formula & symmetry & system & functional & remark & result & experimental value \\
\hline
Co1 Cs1 S2 & Immm & under uniaxial strain of -3.6% in the [001] direction & HSE06 hybrid DFT & - & largest spin moment on one atom 2.751 μB; energy relative to the unstrained cell 2.376 meV/atom; uniaxial stress, positive in tension -0.709 GPa & - \\
τ-MnAl & P4/mmm & - & MACE-MPA-0 (machine-learned potential) & doubtful: it relaxed to a cell whose proportions differ from the given one's by over 8% & volume 13.3 Å³ per atom & - \\
Br2 Cs1 & C2/m & - & DFT (PBEsol) & - & calculated smallest direct gap 2.083 eV & - \\
TiSe (titanium monoselenide) & P6_3/mmc & under uniaxial strain of +1% in the [0001] direction & HSE06 hybrid DFT & - & volume 16.7 Å³ per atom & unstrained TiSe (P63/mmc): volume 17.06 Å³/atom (diffraction) \\
Co1 Nb1 Pd1 Si2 & I-4m2 & - & DFT (PBEsol) & - & elastic constant C13 153.1 GPa; elastic constant C33 353.1 GPa; elastic constant C44 65.64 GPa; largest spin moment on one atom 0.202 μB; Poisson's ratio (Hill average) 0.330; longitudinal speed of sound in a polycrystal 6.375 km/s & - \\
Ge4SnSSe4 & R3m & +2.25% uniaxial strain along [1-100], other dimensions held & DFT (PBEsol) & - & lowest optical phonon at the zone centre (negative if imaginary) 39.38 cm⁻¹ & - \\
Ca2Ge (dicalcium germanide) & Fm-3m & +0.75% (001) biaxial strain & r2SCAN meta-GGA & - & energy relative to the unstrained cell 0.888 meV/atom; mean in-plane stress, positive in tension 0.719 GPa & - \\
Mo1 Pd3 & I4/mmm & - & HSE06 hybrid DFT & - & elastic constant C13 182.0 GPa; elastic constant C33 325.4 GPa; elastic constant C44 129.5 GPa; Poisson's ratio (Hill average) 0.320; longitudinal speed of sound in a polycrystal 5.554 km/s; transverse speed of sound in a polycrystal 2.859 km/s & - \\
Cl3 Cs2 Tl1 & Immm & - & DFT-LDA & - & calculated band gap 3.77 eV & - \\
Mn7 Pd1 & Fm-3m & -2% (001) biaxial strain & HSE06 hybrid DFT & - & calculated band gap 0.00 eV & - \\
A15 Mo3Al & - & - & DFT (PBEsol) & - & density of states within about 0.2 eV of the Fermi level 0.434 states/eV per atom & - \\
CdPbS2 & P4/mmm & - & vdW-DF-cx & without LO-TO splitting & highest zone-center phonon frequency 192 cm⁻¹ & - \\
ScCuS2 & R3m & - & HSE06 hybrid DFT & - & calculated smallest direct gap 2.664 eV & ScCuS2 (P3m1): smallest direct gap 2.3 eV (optical absorption) \\
Ni3Ag2Bi & P-6m2 & - & SevenNet-0 (machine-learned potential) & - & elastic constant C44 18.13 GPa; Poisson's ratio (Hill average) 0.380; longitudinal speed of sound in a polycrystal 3.666 km/s; transverse speed of sound in a polycrystal 1.616 km/s; elastic Debye temperature 210.0 K & - \\
TiN (titanium mononitride) & - & +1.5% (001) biaxial strain & optPBE-vdW & - & density of states within about 0.2 eV of the Fermi level 0.455 states/eV per atom; mean Fermi velocity 6.569 10⁵ m/s; Drude plasma energy (mean over directions) 7.337 eV; Drude plasma energy (in the basal plane) 7.264 eV; Drude plasma energy (along c) 7.481 eV; resistivity times mean free path, ρλ (mean over directions) 6.231 10⁻¹⁶ Ω m² & unstrained TiN (Fm-3m): plasma energy 7 eV \\
Ag1 Ga3 P2 Se2 & P-4m2 & - & DFT (PBEsol) & - & formation energy -0.39 eV per atom & - \\
Ga5 Zr3 & Pmmm & - & PET-MAD-S 1.6 (machine-learned potential) & - & bulk modulus 91 GPa & - \\
Mg1 Na1 Sb1 & P4/nmm & - & r2SCAN+rVV10 & doubtful: it includes the strain energy of another functional's geometry & formation energy -0.64 eV per atom & - \\
Ac1 Ag1 O1 Te1 & P4/nmm & - & HSE06 hybrid DFT & - & calculated smallest direct gap 2.150 eV & - \\
Ge5 Sn1 & P6_3mc & - & PET-OMAD-S (machine-learned potential) & metallic, and in good metals electrons carry most of the heat; the lattice part leaves out scattering by electrons, so may be too high & mean lattice thermal conductivity at 300 K 13.49 W/(m K); lattice thermal conductivity across the c axis at 300 K 15.05 W/(m K); lattice thermal conductivity along the c axis at 300 K 10.37 W/(m K); mean lattice thermal conductivity at 300 K with a single isotope of each element 14.42 W/(m K) & - \\
Cl4 Cs1 Ge1 Rb1 & I4mm & under uniaxial strain of +1% in the [110] direction & HSE06 hybrid DFT & - & lattice constant a 5.280 Å; lattice constant c 16.96 Å; density 3.041 g/cm³; mean distance to the nearest neighbour 2.847 Å; shortest distance from Ge to its first shell of neighbours 2.507 Å; longest distance from Ge to its first shell of neighbours 2.889 Å & - \\
RbIrF6 (rubidium hexafluoroiridate(V)) & R-3m & - & SCAN+rVV10 & doubtful & volume 15.4 Å³ per atom & - \\
Al1 In5 P4 Sb2 & P3m1 & - & r2SCAN meta-GGA & - & lowest optical phonon at the zone centre (negative if imaginary) 26.51 cm⁻¹ & - \\
Al4 As1 Sb3 & P-4m2 & under uniaxial strain of -1% in the [100] direction & RS-DDH & - & calculated smallest direct gap 1.345 eV & - \\